Q: What does BEEF-vdW give for a sheet of HfTiV2Se8 (remark: doubtful)?
A: The work function Φ is 5.51 eV.

Q: What does r²SCAN+D3(BJ) give for a neutral Mo vacancy (V(Mo)) in TiMo2NbS8 [Imm2] (24-atom cell) (remark: doubtful: the cell, or its vacuum, may be too small for this result)?
A: The mean outward relaxation of the nearest neighbours around the defect is 0.102 angstrom and the displacement d_max of the most displaced host atom is 0.635 angstrom.

Q: What does mBEEF give for NbMo3S8 [Cm]?
A: The D(E) averaged from about 0.4 eV below to about 0.4 eV above E_F is 0.280 states/eV per atom.

Q: What does DFT-r2SCAN give for the (100) surface of ZrInAl2 [I-4m2] (4.0 Å film)?
A: The surface energy γ is 1.53 J/m2.

Q: What does SCAN+rVV10 give for a neutral Ge-on-Sn antisite defect (Ge(Sn)) (next to 1 Si and 3 Sn) in Sn3Ge7Si2 [P3m1] (36-atom cell, from the pure elements) (remark: doubtful: it includes the strain energy of another functional's geometry)?
A: The ΔE_f is -0.27 eV.

Q: What does PET-OMat-S (machine-learned potential) give for V5GaAl2 [I4/mmm]?
A: The lowest zone-center optical phonon frequency (negative if imaginary) is 148.6 cm^-1.

Task: estimate the DFT-r2SCAN result for a sheet of HMnCl3 [P-1] (2 layers) (remark: not the ground state).
Answer: largest single-site spin moment (m_max) 4.545 μ_B

Task: estimate the DFT-PBEsol result for LaZn2Ga2 [Fmmm].
Answer: D(E) averaged from about 0.4 eV below to about 0.4 eV above E_F 0.336 states/eV per atom

Measurements on SrCuSeF (P4/nmm) find a volume of 18.25 Å³/atom (diffraction).
Q: What does DFT-HSE06 give for SrCuSeF [P4/nmm]?
A: The V/N is 18.5 Å^3/atom.

Q: What does DFT-PBEsol give for the (11-20) surface of Ti4AuZnC2 [P-6m2] (7.6 Å film)?
A: The surface energy γ is 2.23 J/m2.

Q: What does DFT-PBEsol give for Zr2Pd3NiAl2 [P3m1]?
A: The D(E) averaged from about 0.4 eV below to about 0.4 eV above E_F is 0.588 states/eV per atom.

Task: estimate the PET-MAD-S 1.6 (machine-learned potential) result for the (110) surface of VPd3Cu2 [P4/mmm] (11.6 Å film).
Answer: surface energy γ 1.92 J/m2

Q: What does DFT (LDA) give for a Se dopant on an As site (Se(As)) in Ag2ZnAsS4 [I-4] (1 in 4) (remark: doubtful: the cells may differ in a second way, such as a distortion that only some of them made, so their differences needn't come from the stated change)?
A: The D(E) averaged from about 0.4 eV below to about 0.4 eV above E_F is 0.196 states/eV per atom.

Q: What does DFT-PBEsol give for the (100) surface of GdPt2Si2 [P4/nmm] (6.3 Å film)?
A: The D(E) averaged from about 0.2 eV below to about 0.2 eV above E_F is 0.787 states/eV per atom, the degree of spin polarisation around E_F is -5.37 % and the largest single-site spin moment (m_max) is 6.987 μ_B.

Q: What does DFT-PBEsol give for a Sc dopant on a Ti site (Sc(Ti)) in Zr2TiSi2 [P4/mbm] (1 in 6)?
A: The substitutional energy is 0.15 eV.

Task: estimate the optB86b-vdW result for a neutral Si vacancy (V(Si)) in La2InSi2 [P4/mbm] (30-atom cell, from the pure elements) (remark: doubtful: it includes the strain energy of another functional's geometry).
Answer: ΔE_f 1.42 eV